Computed values

formula, symmetry, case, method, remark, result, expt.
Ce2O2Cl5, Cmmm, -, TASK, -, density of states within about 0.2 eV of the Fermi level 0.664 states/eV per atom, -
MgCu2SiSSe3, Cm, "biaxial ε_∥ = -0.8%, (001) plane", r²SCAN, -, "hole mass (harmonic mean over directions) 0.517 m_e; energy relative to the unstrained cell 0.697 meV/atom; mean in-plane stress, positive in tension -0.674 GPa", -
Sr2V2O7, C2/m, -, WC, doubtful: it includes the strain energy of another functional's geometry, formation energy -2.78 eV per atom, -
Sr4AuAg3, Pmm2, -, r²SCAN, -, density 5.827 g/cm³; mean distance to the nearest neighbour 3.106 Å; lattice constant a 4.430 Å; lattice constant b 4.741 Å; lattice constant c 11.82 Å; mean distance from the Ag site to its 2 nearest neighbours 2.888 Å, -
BaPb2Te3, P-3m1, -, vdW-DF-cx, doubtful: it includes the strain energy of another functional's geometry, formation energy -0.90 eV per atom, -
CrNi6Sn, P4/mmm, -, GGA-PBEsol, -, net magnetic moment 0.23 μB per atom, -
C12H6Se6, C2/c, -, PET-OMat-S+D3(BJ) (machine-learned potential), doubtful: it relaxed to a cell whose proportions differ from the given one's by over 8%; without LO-TO splitting, highest zone-center phonon frequency 3150 cm⁻¹, -
ZrTiNi2Si2, P-4m2, -, HSE, -, theoretical band gap 0.97 eV, -
Sc2Pt6B, Fm-3m, -, HSE, "doubtful: the average over energy may be far from the value at the Fermi level itself, and can even change the other way", density of states within about 0.2 eV of the Fermi level 0.602 states/eV per atom, -
MgCrSi4O10, P4/ncc, -, TASK, -, net magnetic moment 0.25 μB per atom, -
Sr2NbN3, C2/c, -, GGA-PBEsol, doubtful, mean electron effective mass 0.96 electron masses, -
LiCuGa2Se2S2, C2, -, r²SCAN+rVV10, -, mean electron effective mass 0.20 electron masses, -
HfCrAu6, P4/mmm, -, r²SCAN-L, not the ground state, volume 18.2 Å³ per atom, -
ZnLa2PbO6, R-3, -, MACE-MPA-0 (machine-learned potential), -, formation energy -2.38 eV per atom, -
Gd2CuO4, I4/mmm, at 2 GPa, GGA-PBEsol, -, volume 12.4 Å³ per atom, Gd2CuO4 (I4/mmm) at ambient pressure: volume 12.85 Å³/atom (diffraction)
MnTaSe3, P2_1/m, at a pressure of 2 GPa, r²SCAN+rVV10, doubtful: this method may have relaxed the cell to another structure than the given one, density of states within about 0.2 eV of the Fermi level 0.492 states/eV per atom; largest spin moment on one atom 4.121 μB, -
Co2Pt2PdNi, P4mm, "biaxial ε_∥ = +0.75%, (001) plane", MACE-MPA-0 (machine-learned potential), -, "energy relative to the unstrained cell 1.038 meV/atom; mean in-plane stress, positive in tension 1.645 GPa", -
Rb2Au6SnGe, R3m, -, r²SCAN, -, volume 26.3 Å³ per atom, -
Hf4PdPtNi2Si4, Pm, -, TPSS, -, mean electron effective mass 0.77 electron masses, -
Cs3Tl2GaO6, C2/m, "biaxial ε_∥ = -0.75%, (010) plane", HSE, -, lattice constant a 5.873 Å; lattice constant b 10.37 Å; lattice constant c 6.892 Å; density 8.027 g/cm³; mean distance to the nearest neighbour 2.334 Å; shortest distance from Cs to its first shell of neighbours 2.922 Å, -
CeAuOS, Cmme, +5.4% shear strain between [010] and [001], GGA-PBEsol, doubtful, density of states within about 0.2 eV of the Fermi level 1.759 states/eV per atom, -
In5PAs3Sb, Imm2, -, optB86b-vdW, -, theoretical band gap 0.00 eV, -
Pd2Cu13, P-1, -, r²SCAN, -, formation energy -0.04 eV per atom, -
KNaTa2O6, Amm2, +1.5% biaxial strain in the (100) plane, HSE06@PBE, -, theoretical smallest direct gap 4.415 eV, -
RuFe2ZnC, P4/mmm, uniaxially strained by +2.4% along [001], GGA-PBEsol, -, volume 11.4 Å³ per atom, -
Fe2In3, P-3m1, -, WC, -, theoretical band gap 0.00 eV, -
Nb3W6Ta2Mo, Immm, -, HSE, -, density of states within about 0.4 eV of the Fermi level 0.511 states/eV per atom, -
Pb5SnS3Te3, P3m1, uniaxially strained by +2.4% along [0001], HSE, -, lattice constant a 4.362 Å; lattice constant c 22.03 Å; density 7.473 g/cm³; mean distance to the nearest neighbour 3.036 Å; shortest distance from Sn to its first shell of neighbours 2.882 Å; longest distance from Sn to its first shell of neighbours 3.237 Å, -
"magnetite (iron(II,III) oxide)", Fd-3m, +2% axial strain along [110] at fixed cross-section, HSE, -, net magnetic moment 0.57 μB per atom, unstrained Fe3O4 (Fd-3m): saturation moment per atom 0.586 μB (approximate)
C10H6Br2AuI4N2, P-1, -, r²SCAN+D3(BJ), -, density 3.727 g/cm³; mean distance to the nearest neighbour 1.477 Å; lattice constant a 6.759 Å; lattice constant b 8.657 Å; lattice constant c 8.754 Å; mean distance from the Br site to its first shell of neighbours 2.688 Å, -
VCo2Pt, P4/mmm, -, GGA-PBEsol, without LO-TO splitting, highest zone-center phonon frequency 249 cm⁻¹, -
fcc Xe, Fm-3m, -, HSE06+D3, -, volume 71.6 Å³ per atom, -